Computed values

crystal & space group & method & volume [Å³ per atom] & measured \\
\hline
rutile GeO2 & P42/mnm & rigid-ion Morse (force field) & 9.4 & volume = 9.21 Å³/atom (diffraction) \\
BiGaO3 & Cm & r2SCAN meta-GGA & 13.0 & - \\
Heusler InPd2Ti & - & optB88-vdW & 16.9 & - \\
IrMo2Ni & Cmmm, No. 65 & r2SCAN meta-GGA & 14.0 & - \\
GaLaPd2 & R-3m, No. 166 & optB88-vdW & 21.2 & - \\
N2ScY & C2/m, No. 12 & SevenNet-0 (machine-learned potential) & 13.2 & - \\
Se4Te2Zr3 & P-3m1, No. 164 & BEEF-vdW & 29.5 & - \\
CaO6PbSnSr & Pc, No. 7 & r2SCAN meta-GGA & 13.5 & - \\
CsInS2 & R-3m, No. 166 & r2SCAN meta-GGA & 27.1 & - \\
HfN6Zr5 & P-6m2, No. 187 & optB86b-vdW & 11.9 & - \\
delafossite CoO2Pd & R-3m, No. 166 & r2SCAN+rVV10 & 10.1 & - \\
Hf3Mo & Immm, No. 71 & r2SCAN meta-GGA & 20.4 & - \\